Simulation summary

Q: What does rVV10 give for TaS₂ (P-3m1, #164) (at the lattice parameters of TaSe₂) (remark: without LO-TO splitting)?
A: The highest-frequency Γ mode without LO–TO splitting is 335 cm⁻¹.
Experiment gives unstrained TaS2 (2H, P63/mmc) a highest zone-centre phonon of 404 cm⁻¹ (single crystal, 300 K, Raman spectroscopy).

Task: estimate the r²SCAN result for Nb₂Sc₅O₁₂ (C2/m, #12) (remark: without LO-TO splitting).
Answer: highest-frequency Γ mode without LO–TO splitting 786 cm⁻¹

Task: estimate the HISS result for SnCdAu₂S₃Se (Cm, #8) (remark: without LO-TO splitting).
Answer: highest-frequency Γ mode without LO–TO splitting 381 cm⁻¹

Task: estimate the r²SCAN result for SnCdCa (P6₃mc, #186) (remark: without LO-TO splitting).
Answer: highest-frequency Γ mode without LO–TO splitting 202 cm⁻¹

Task: estimate the HSE06 result for SnSiC (Imm2, #44) (remark: without LO-TO splitting).
Answer: highest-frequency Γ mode without LO–TO splitting 633 cm⁻¹

Task: estimate the PBEsol result for TlCu2InCl6 (R-3) (at 1 GPa) (remark: without LO-TO splitting).
Answer: highest-frequency Γ mode without LO–TO splitting 293 cm⁻¹

Task: estimate the r²SCAN result for SnPd₂Cu (Fm-3m, #225) (remark: without LO-TO splitting).
Answer: highest-frequency Γ mode without LO–TO splitting 177 cm⁻¹

Q: What does HSE06 give for Al₄InAs₂Sb₃ (Cm, #8) (remark: without LO-TO splitting)?
A: The highest-frequency Γ mode without LO–TO splitting is 347 cm⁻¹.

Q: What does HSE06 give for FrRbAg2Te2 (P-3m1) (at 4.5 GPa) (remark: without LO-TO splitting)?
A: The highest-frequency Γ mode without LO–TO splitting is 159 cm⁻¹.

Task: estimate the PBEsol result for AgLu₄LaS₈ (R3m, #160) (remark: without LO-TO splitting).
Answer: highest-frequency Γ mode without LO–TO splitting 341 cm⁻¹

Task: estimate the r²SCAN result for MnP-type WP (Pnma, #62) (remark: without LO-TO splitting).
Answer: highest-frequency Γ mode without LO–TO splitting 427 cm⁻¹

Task: estimate the PBEsol result for Mo₅NbTi₂ (C2/m, #12) (remark: without LO-TO splitting).
Answer: highest-frequency Γ mode without LO–TO splitting 306 cm⁻¹

Task: estimate the HSEsol result for ReCaF₆ (R-3, #148) (biaxially strained by +2% in the (11-20) plane) (remark: without LO-TO splitting).
Answer: highest-frequency Γ mode without LO–TO splitting 678 cm⁻¹

Q: What does r²SCAN give for Ca₂SrAs₂ (P-3m1, #164) (biaxially strained by -2.4% in the (0001) plane) (remark: without LO-TO splitting)?
A: The highest-frequency Γ mode without LO–TO splitting is 233 cm⁻¹.

Q: What does LDA give for As₄Se₃ (R-3m, #166) (at a pressure of 4.5 GPa) (remark: without LO-TO splitting)?
A: The highest-frequency Γ mode without LO–TO splitting is 266 cm⁻¹.

Q: What does LDA give for Sn₂CdPbTe₄ (P2/m, #10) (remark: without LO-TO splitting)?
A: The highest-frequency Γ mode without LO–TO splitting is 121 cm⁻¹.

Q: What does SOGGA give for Mg₂Ca₆N (Fm-3m, #225) (remark: without LO-TO splitting)?
A: The highest-frequency Γ mode without LO–TO splitting is 322 cm⁻¹.

Q: What does PBEsol give for Pb₂Pd (I4/mcm, #140) (at the lattice parameters of PdIn₂) (remark: without LO-TO splitting)?
A: The highest-frequency Γ mode without LO–TO splitting is 206 cm⁻¹.

Q: What does HSE06 give for TiTlAuAg₂S₄ (P-42m, #111) (remark: without LO-TO splitting)?
A: The highest-frequency Γ mode without LO–TO splitting is 396 cm⁻¹.

Q: What does rVV10 give for CS₂ (R-3c, #167) (at a pressure of 2 GPa) (remark: without LO-TO splitting)?
A: The highest-frequency Γ mode without LO–TO splitting is 1528 cm⁻¹.
In the lab, CS2 (Cmce) at ambient pressure shows a highest zone-centre phonon of 1530 cm⁻¹ (ATR infrared).

Task: estimate the SevenNet-0 (machine-learned potential) result for Ca₂SiF₈ (C2/m, #12) (remark: without LO-TO splitting).
Answer: highest-frequency Γ mode without LO–TO splitting 777 cm⁻¹

Q: What does PBEsol give for SrCaSc4O8 (F-43m) (remark: without LO-TO splitting)?
A: The highest-frequency Γ mode without LO–TO splitting is 636 cm⁻¹.

Q: What does PET-OMat-S (machine-learned potential) give for NiTiSi₄ (R-3m, #166) (-1.5% [11-20] uniaxial strain) (remark: without LO-TO splitting)?
A: The highest-frequency Γ mode without LO–TO splitting is 397 cm⁻¹.

Q: What does MACE-MPA-0 (machine-learned potential) give for Cu₃AuLi₂ (P4/mmm, #123) (remark: without LO-TO splitting)?
A: The highest-frequency Γ mode without LO–TO splitting is 417 cm⁻¹.